Within mBJ, CuMnO<sub>2</sub> (P-1, #2) is found to have a max. atomic spin moment m<sub>s</sub> of 3.558 μB. In the lab, CuMnO2 (P-1) shows an ordered moment of 3.05 μB (triclinic, magnetically ordered, powder, for Mn, earlier neutron diffraction).
Within r2SCAN, AgV3F10 (Fdd2) is found to have a max. atomic spin moment m<sub>s</sub> of 1.920 μB.
Within PBEsol, Ba<sub>2</sub>BiTaO<sub>6</sub> (R-3, #148) (biaxially strained by +1.6% in the (0001) plane) is found to have a minimum optical phonon frequency ω<sub>min</sub> at the Γ point (imaginary modes negative) of 59.03 cm-1.
Within CHGNet 0.3.0 (machine-learned potential), CdHgZnTe3 (Imm2) is found to have a volume of 34.2 Å³/atom.